Calculated properties

SrAg2S2 (strontium silver sulfide) in I41/amd was studied in HSE06, where its energy of formation equals -1.0 eV/atom.
Within r²SCAN, CsCaBiBr6 (cesium calcium bismuth bromide) in P-31m is found to have an energy relative to the P312 order of 67.22 meV/atom.
Within r²SCAN, WAs (tungsten arsenide) in Cmcm (under biaxial strain of -3% in the (001) plane) is found to have a density of states within about 0.4 eV of the Fermi level of 0.558 states/eV per atom, an energy relative to the unstrained cell of 28.49 meV/atom and a mean in-plane stress, positive in tension of -9.017 GPa.
PtSiGe in Imma was studied in r²SCAN, where its density equals 9.611 g/cm³, its mean distance to the nearest neighbour equals 2.513 Å, its lattice constant a equals 5.860 Å, its lattice constant b equals 11.98 Å and its lattice constant c equals 5.824 Å.
FeNi3S4 (iron nickel sulfide) in P-43m was studied in PET-OMat-S (machine-learned potential), where its shear modulus (Hill average) equals 19.14 GPa, its Young's modulus (Hill average) equals 50.49 GPa, its elastic constant C11 equals 82.58 GPa, its elastic constant C12 equals 28.49 GPa, its elastic constant C44 equals 15.14 GPa and its Poisson's ratio (Hill average) equals 0.319.
Within LDA, the Pt-Al-Pb compound PtAl4Pb in P4/mmm is found to have a volume of 20 Å³/atom.
Within LDA (VWN), the Ta-Pt compound TaPt in Pmma is found to have a density of states within about 0.2 eV of the Fermi level of 0.804 states/eV per atom and a mean Fermi velocity of 3.987 10⁵ m/s.
CHI3 in P63 (at 3 GPa) was studied in r2SCAN+D3(BJ), where its volume equals 25 Å³/atom.
alpha-cristobalite germanium dioxide was studied in r²SCAN, where its theoretical band gap equals 4.1 eV. Measurements on GeO2 (rutile, P42/mnm) find a band gap of 4.6 eV (single crystal, spectroscopic ellipsometry).
Within PBEsol, Ti6AgSe8 (titanium silver selenide) in R-3 is found to have an energy of formation of -1.0 eV/atom.
niobium pentoxide in P-1 (at p = 8 GPa) was studied in HSE06+D3, where its volume equals 11 Å³/atom. When Nb2O5 (C2/c) at ambient pressure is measured, the volume is 11.91 Å³/atom (diffraction).
Rb2AsSiH in P21/m was studied in PET-MAD-S 1.6 (machine-learned potential), where its volume equals 28 Å³/atom.
Within LAK, MgIn2SiN4 in I-42m (+0.8% biaxial strain in the (001) plane) is found to have a hole mass (harmonic mean over directions) of 0.979 m_e.
silver indium sulfide in Pmn21 was studied in r²SCAN, where its volume equals 25 Å³/atom. In the lab, AgInS2 (R-3m) shows a volume of 19.76 Å³/atom (diffraction).
Within PBEsol+DMFT, PtMoO4 in P21212 is found to have a largest lasting moment of a d shell in the paramagnet of 0.963 μB, a largest instantaneous moment of a d shell of 1.828 μB and a mass enhancement of the quasiparticles of 2.345.
SnGeTe4 in P-42c was studied in MACE-MPA-0 (machine-learned potential), where its shear modulus (Hill average) equals 6.52 GPa, its Young's modulus (Hill average) equals 17.26 GPa, its elastic constant C11 equals 18.93 GPa, its elastic constant C12 equals 11.81 GPa, its elastic constant C13 equals 17.47 GPa and its elastic constant C33 equals 29.11 GPa.